Computed values

Task: estimate the hybrid DFT (HSE06) result for Ba2ZnMoO6 [Fm-3m].
Answer: calculated Eg 3.74 eV

Q: What does hybrid DFT (HSE06) give for PtSn7W8O32 [C2]?
A: The calculated Eg is 2.05 eV.

Task: estimate the GW (G₀W₀@r²SCAN) result for O6 Si2 Ti1 [C2, no. 5].
Answer: calculated Eg 7.71 eV

Q: What does HSE06+D3 give for SnSb2Te4 [R-3m]?
A: The calculated Eg is 0.22 eV.

Q: What does r²SCANh give for wolframite-type ZnWO4?
A: The calculated Eg is 4.20 eV.

Task: estimate the r²SCAN+rVV10 result for SrY2Si3O10 [P-1].
Answer: calculated Eg 5.71 eV

Task: estimate the GW (G₀W₀@r²SCAN) result for ordered Hg0.25Zn0.75S [P-43m, no. 215] (start: r²SCAN).
Answer: calculated Eg 2.64 eV

Q: What does HSEsol give for Cu8Be15PdGa8Te32 [P-4]?
A: The calculated Eg is 0.23 eV.

Q: What does hybrid DFT (HSE06) give for Cu1 In1 Mg2 S4 [Pmn21, no. 31]?
A: The calculated Eg is 2.50 eV.

Q: What does DFT (r2SCAN) give for Al1 Ca3 N1 [Pm-3m, no. 221]?
A: The calculated Eg is 0.00 eV.

Q: What does an optimally tuned hybrid with spin-orbit coupling give for Ga1 In1 Te3 [Cc, no. 9]?
A: The calculated Eg is 1.40 eV.

Q: What does GW (G₀W₀@r²SCAN) give for FeSi-type RuSi (start: r²SCAN)?
A: The calculated Eg is 0.44 eV.
In the lab, it shows a band gap of 0.31 eV (activated resistivity).

Q: What does hybrid DFT (HSE06) give for Ag3 C2 O6 [P-1, no. 2]?
A: The calculated Eg is 1.48 eV.

Q: What does DFT (r2SCAN) give for Sr2 Zn3 [Immm, no. 71]?
A: The calculated Eg is 0.00 eV.

Task: estimate the hybrid DFT (HSE06) result for Nd5AgTe4 [I4/m] (remark: 4f levels left out).
Answer: calculated Eg 0.00 eV

Task: estimate the G0W0 with spin-orbit coupling result for Se1 Si1 [Cmc21, no. 36].
Answer: calculated Eg 1.14 eV

Q: What does hybrid DFT (HSE06) give for beta-In2Se3 [R-3m, no. 166]?
A: The calculated Eg is 0.35 eV.
Measurements on it find a band gap of 1.31 eV (β).

Task: estimate the DFT (r2SCAN) result for Cr3Ni5 [Cmmm].
Answer: calculated Eg 0.00 eV

Q: What does hybrid DFT (HSE06) give for Ga11 N1 O15 [P1, no. 1]?
A: The calculated Eg is 3.49 eV.

Q: What does G0W0 with spin-orbit coupling give for olivine-type Na2ZnCl4?
A: The calculated Eg is 7.97 eV.

Task: estimate the r²SCAN+rVV10 result for H1 K1 S1 [P21/m, no. 11].
Answer: calculated Eg 3.88 eV

Task: estimate the hybrid DFT (HSE06) result for Lu1 N3 Sc2 [Immm, no. 71].
Answer: calculated Eg 0.85 eV

Task: estimate the r²SCAN+U result for low quartz (SiO2).
Answer: calculated Eg 6.59 eV
Experiment gives SiO2 (P3221) a band gap of 8.9 eV (α-quartz).

Task: estimate the DFT (r2SCAN) result for N16 Ni1 Pt7 [R-3, no. 148].
Answer: calculated Eg 0.50 eV